| Formula | Symmetry | Case | Method | Magnetization M [μB per atom] | experiment |
|---|---|---|---|---|---|
| LaCoGe | P4/nmm | spins alternating (100) planes | HSE06 | 0.0 | - |
| XA-type Fe2CoSi | - | - | r²SCAN | 1.3 | saturation moment per atom = 1.248 μB (inverse Heusler Xa (Hg2CuTi type)) |
| ReRuFeAl | F-43m | - | PBEsol | 0.4 | - |
| MnPt2Sb | Fm-3m | - | WC | 1.1 | - |
| Ba3Fe2CuO8 | Pmmm | - | HSE06 | 0.6 | - |
| BaV3O8 | C2/m | +1% biaxial strain in the (001) plane | r²SCAN | 0.1 | - |
| BaSrCaFeSe6 | P42/mmc | - | r²SCAN | 0.3 | - |
| LiNi5 | R32 | - | MS0 | 0.5 | - |
| Cr2Te2ClI | Pmm2 | - | rev-vdW-DF2 | 1.0 | - |
| PrCuAl3 | I4mm | on the lattice of PrAgAl3 | PBEsol | 0.4 | - |
| CoPt | Pmma | at 20 GPa | r²SCAN | 1.2 | CoPt (P4/mmm) at ambient pressure: net moment = 1.2 μB/atom |
| FeCoSi | P3m1 | +2% biaxial strain in the (11-20) plane | PBEsol | 1.0 | - |
| WIrCoCu | F-43m | at 4 GPa | PBEsol | 0.3 | - |
| VPt2S6 | R-3 | spins alternating (0001) planes | rVV10 | 0.0 | - |
| IrCo8 | I4/mmm | - | PBEsol+SOC | 1.4 | - |
| VNbO4 | P-42_1m | - | r²SCAN | 0.3 | - |
| Mn2Ga5 | P4/mbm | +3.6% biaxial strain in the (110) plane, other dimensions held | HSE06 | 1.0 | unstrained Mn2Ga5 (P4/mbm): saturation moment per atom = 0.3871 μB (magnetisation measurement) |
| Mn2FePt9 | P-3m1 | - | MS-B86bl | 1.1 | - |
| MnBiNO | P4/nmm | at 12 GPa | PBEsol | 0.1 | - |
| TiNi3Si2 | P-6m2 | on the lattice of VNi3Si2 | r²SCAN | 0.1 | - |
| FeNiAg2 | P4mm | on the lattice of FeNiCu2 | LDA | 0.6 | - |
| FeAl5 | P-62m | spins alternating (0001) planes | LDA | 0.0 | - |
| Mn3HgS4 | Pmm2 | on the lattice of Cd3HgS4 | HSE06 | 1.9 | - |
| BaIrPbO6 | P312 | - | optB88-vdW | 0.1 | - |